Computed values

optB88-vdW run on MnPt9Au2 (P4/mmm) finished: magnetization M = 0.37 μ_B/atom
DFT (LDA) run on Co1 Ga5 Y1 (P4/mmm), using the UCoGa5 cell parameters finished: density of states within about 0.2 eV of the Fermi energy = 0.259 states/eV per atom
DFT (r2SCAN) run on Ni3 Ru1 (Pm-3m) (remark: doubtful) finished: mean Fermi speed = 2.538 10⁵ m/s
DFT (PBEsol) run on As4 Si1 Sn1 Zn2 (I-42m) finished: average volume per atom = 23.1 Å^3/atom
DFT (PBEsol) run on Co1 Ge2 Ru1 Ti2 (Pmc2_1) (remark: without LO-TO splitting) finished: highest phonon wavenumber at q = 0 (without LO–TO splitting) = 326 cm^-1
DFT (r2SCAN) run on Ge2 Hf2 Zr1 (P4/mbm) finished: E_form = -0.79 eV/atom
rVV10 run on C12H16CdN2S8 (C2/m), biaxially strained by +1.6% in the (010) plane, cell otherwise fixed finished: strain-induced change in total energy = 0.882 meV per atom, ⟨σ∥⟩ (tension positive) = 0.597 GPa
BEEF-vdW run on RbBaCl3 (P4/mbm) finished: CBM effective mass = 0.49 m_e
DFT (r2SCAN) run on Hg1 Pb4 Te5 (I4/mmm), -1% biaxial strain parallel to (001) finished: average volume per atom = 33.2 Å^3/atom
DFT (PBEsol) run on B7 N5 P2 (R3m) finished: average volume per atom = 7.3 Å^3/atom
SG4 run on Al3 Ga2 O8 (C2/m) finished: density of states within about 0.4 eV of the Fermi energy = 0.392 states/eV per atom
DFT (r2SCAN) run on LaYO3 (P-6m2), -0.8% biaxial strain in the (0001) plane finished: directionally averaged hole effective mass (harmonic mean) = 1.618 m_e, strain-induced change in total energy = 1.981 meV per atom, ⟨σ∥⟩ (tension positive) = -1.731 GPa
DFT (PBEsol) run on As3 Ga1 In4 Sb2 (Imm2) finished: average volume per atom = 23.7 Å^3/atom
DFT (r2SCAN) run on Cd2 Mg3 S3 Se2 (Imm2) finished: CBM effective mass = 0.22 m_e
hybrid DFT (HSE06) run on monoclinic In2Ge2O7, -2.4% biaxial strain parallel to (100) finished: average volume per atom = 12.7 Å^3/atom; vs experiment: unstrained In2Ge2O7 (C2/m): volume 12.73 Å³/atom (300 K, diffraction)
HSE06@PBE run on tarbuttite (HZn2PO5) finished: calculated bandgap = 5.37 eV